crystal, space group, case, method, remark, cell volume per atom [Å3/atom], experimental value
trigonal TaMoFe4, "P-3m1, No. 164", under biaxial strain of +2.4% in the (0001) plane, PBEsol, doubtful, 12, -
cubic Y4Ir7Pb6, "Im-3m, No. 229", -, vdW-DF3-opt1, -, 20, -
anti-rutile Ti2N, -, uniaxial strain ∥ [001]: -3%, AM05, -, 12, unstrained Ti2N (P42/mnm): volume = 12.37 Å³/atom (diffraction)
trigonal MgPb3Sn2Se6, "P3m1, No. 156", uniaxial strain ∥ [11-20]: +2%, LDA, -, 26, -
AuCu, Pm-3m, -, SG4, -, 14, AuCu (P4/mmm): volume = 14.39 Å³/atom (diffraction)
CS2, P42/mnm, at 6 GPa, PET-OMAD-S+D3(BJ) (machine-learned potential), -, 17, -
monoclinic OsGaO4, "P21/c, No. 14", under biaxial strain of +0.5% in the (100) plane, PBEsol, -, 10, -
CH7N7O4, Pc, at 3 GPa, LDA, -, 8, "CH7N7O4 (Pc) at ambient pressure: volume = 9.59 Å³/atom (293 K, diffraction)"
ZrRu2Sn, Fm-3m, -, PBEsol, -, 16, -
trigonal Nb4Ru2Mo3, "P-3m1, No. 164", -, PET-OMat-S (machine-learned potential), -, 16, -
Pb2Cd2S3Se, Pmm2, -, PBEsol, -, 30, -
tetragonal BaPd2Sb2, "I4/mmm, No. 139", -, LDA, -, 24, -
orthorhombic V2MoPb, "Ama2, No. 40", -, PBEsol, -, 16, -
K2Ba2SbBi, P4mm, -, SCAN+rVV10, -, 49, -
orthorhombic ReW3S4Se4, "Imm2, No. 44", -, HSE06+D3(BJ), -, 18, -
tetragonal MnCo2Tl3, "P4/mmm, No. 123", -, HSE06, doubtful, 21, -
rhombohedral CsBr3, "R-3m, No. 166", -, PBEsol, -, 57, -
CeCuHf2N4, Cmcm, -, PBEsol, -, 12, -
rhombohedral ZnAlSbSe, "R3m, No. 160", -, optPBE-vdW, -, 27, -
orthorhombic ZrPtSi, "Pnma, No. 62", -, optPBE-vdW, -, 17, "volume = 16.17 Å³/atom (295 K, diffraction)"
monoclinic Ge3Si2C, "Cm, No. 8", external pressure of 6 GPa, GFN1-xTB (tight binding), -, 18, -
orthorhombic La2ZrSn2, "Immm, No. 71", -, r²SCAN+D3(BJ)-ATM, -, 30, -
trigonal NiPt4Al5, "P3m1, No. 156", -, PET-OMat-S (machine-learned potential), -, 15, -
dehydroxylated pyrophyllite (Al2Si4O11), P-1, -, r²SCAN+D3(BJ), -, 13, volume = 13.02 Å³/atom (diffraction)
hexagonal CoIr3Ge2, "P-6m2, No. 187", -, r2SCAN, -, 14, -
rhombohedral ordered Hf0.5Ti0.5NiSi, "R3m, No. 160", under biaxial strain of -0.5% in the (0001) plane, HSE06, -, 15, -
Ta7Co6, R-3m, -1% biaxial strain in the (0001) plane, EAM (force field), -, 14, -
monoclinic ordered In0.8Al0.2Sb, "Cm, No. 8", -, PBEsol, -, 33, -
orthorhombic PbCd4S3Se2, "Imm2, No. 44", -, r2SCAN, -, 29, -
RbKCdO2, I4mm, +3% biaxial strain in the (001) plane, mBEEF, -, 25, -
rhombohedral Mg2Lu2Pt3, "R-3m, No. 166", -, PBEsol, -, 20, -
cubic USi3, "Pm-3m, No. 221", under biaxial strain of +0.5% in the (001) plane, r2SCAN, -, 16, unstrained USi3 (Pm-3m): volume = 16.44 Å³/atom (diffraction)